Calculated properties

[DFT (LDA)] Fe2Co5(100) slab (C2/m), 11.8 Å thick layer: work function Φ = 4.1 eV
[DFT-r2SCAN] WMoGe2Si2 (C2/m), (110) surface, 9.0 Å film: work function Φ = 5.0 eV
[PW91] TiAl2, slab model of the (001) surface, with a thickness of about 12 Å: work function Φ = 4.3 eV
[DFT-PBE] beta-Sn-type InSb(100) slab, 14.9 Å thick layer: work function Φ = 4.3 eV; vs experiment: InSb (F-43m): work function = 4.77 eV (300 K, photoelectric emission)
[rVV10] SnCuO2 (P4mm), two-dimensional structure, thickness of 4 layers (remark: doubtful: the k-mesh, or the interpolation on it, may be too coarse): work function Φ = 5.0 eV
[DFT (LDA)] Sn2Ge2TeSe7, two-dimensional structure (remark: doubtful): work function Φ = 5.9 eV
[DFT-PBE] rock-salt CrTe(001) slab, 17.2 Å thick layer: work function Φ = 4.1 eV
[DFT-PBE] hcp Co (P63/mmc), (0001) surface, 15.9 Å film: work function Φ = 5.0 eV; vs experiment: work function = 5.1 eV (hcp, (0001) face, 300 K, photoemission)
[DFT-PBEsol] AuCuAl4(100) slab (I422), 6.2 Å thick layer: work function Φ = 4.5 eV
[PW91] Cu4Al3(100) slab (C2/m), 8.4 Å thick layer: work function Φ = 4.3 eV
[revPBE] rock-salt TiN (Fm-3m), (110) surface, 8.9 Å film: work function Φ = 2.9 eV; vs experiment: TiN (Fm-3m): work function = 3.74 eV (approximate value)
[DFT (LDA)] Pt2CdZn(110) slab (P4/mmm), 8.2 Å thick layer: work function Φ = 4.6 eV
[DFT-PBE] Ba2CuO3(100) slab (Immm), 7.6 Å thick layer: work function Φ = 2.1 eV
[DFT-PBE] GaP (R-3m), (0001) surface, 18.9 Å film: work function Φ = 4.6 eV; vs experiment: GaP (F-43m): work function = 4.8 eV
[rev-vdW-DF2] MoSi3C4(11-20) slab (P3m1), 4.6 Å thick layer: work function Φ = 4.9 eV
[LAK] fcc Yb(001) slab (Fm-3m), 16.1 Å thick layer: work function Φ = 2.6 eV; vs experiment: Yb (Fm-3m): work function = 2.5 eV (thermionic)